Calculated properties

PET-MAD-S 1.6 (machine-learned potential) gives O3-NaRhO2 [R-3m] (+2% biaxial strain in the (0001) plane) a volume of 10.8 Å^3/atom. Experiment gives unstrained NaRhO2 (R-3m) a volume of 10.75 Å³/atom (diffraction).
DFT (PBE) gives zinc blende GaP [F-43m] a volume of 21.3 Å^3/atom. When it is measured, the volume is 20.24 Å³/atom (diffraction).
DFT (PBEsol) predicts that HgZnAs [F-43m] has a heat of formation of 0.21 eV atom⁻¹.
PET-MAD-S 1.6 (machine-learned potential) gives TaSiB2 [R-3m] a heat of formation of 0.25 eV atom⁻¹.
optB88-vdW predicts that SnSi3 [P-4m2] (+1.5% biaxial strain in the (001) plane) has a ΔE vs. the undeformed cell of 4.131 meV per atom and an average in-plane stress (tensile positive) of 1.733 GPa.
optB88-vdW predicts that zircon-type LuVO4 [I41/amd] (at 6 GPa) has a calculated E_gap of 2.93 eV. As measured, LuVO4 (I41/amd) at ambient pressure has a band gap of 3.8 eV (single crystal).
DFT (PBEsol) predicts that delafossite ScCuO2 [R-3m] (+3% biaxial strain in the (10-10) plane) (remark: doubtful) has a Tr(κ_L)/3 at 300 K of 17.85 W/m-K, a lattice thermal conductivity in the c direction at 300 K of 25.75 W/m-K and an isotropic average of the lattice thermal conductivity tensor at 300 K in the absence of isotopic disorder of 18.16 W/m-K.
PET-OMat-S (machine-learned potential) gives Ni3Ti2S2 [R-3m] a bulk modulus K of 131 GPa.
DFT-LDA predicts that RuCoNiAl3 [P4mm] has a heat of formation of -0.67 eV atom⁻¹.
DFT (PBEsol) predicts that BaAu2S2 [I4/mmm] has a lowest ω_opt(Γ) (< 0 if imaginary) of -118.7 cm-1.
HSE06@PBE gives 2H-MoSSe [P63mc] (+2% biaxial strain in the (0001) plane, other dimensions held) a calculated E_gap of 1.22 eV. In the lab, MoSSe (P3m1) shows an optical gap of 1.68 eV (film, 1 layer, photoluminescence).
DFT (PBEsol) gives rutile-type MgH2 (+6.75% shear strain between [001] and [100]) a VRH shear modulus G of 31.92 GPa, an E_Hill of 79.32 GPa, a ΔE vs. the undeformed cell of 5.180 meV per atom, a stress in shear of 2.436 GPa and a polycrystalline Poisson's ratio ν (Hill average) of 0.242.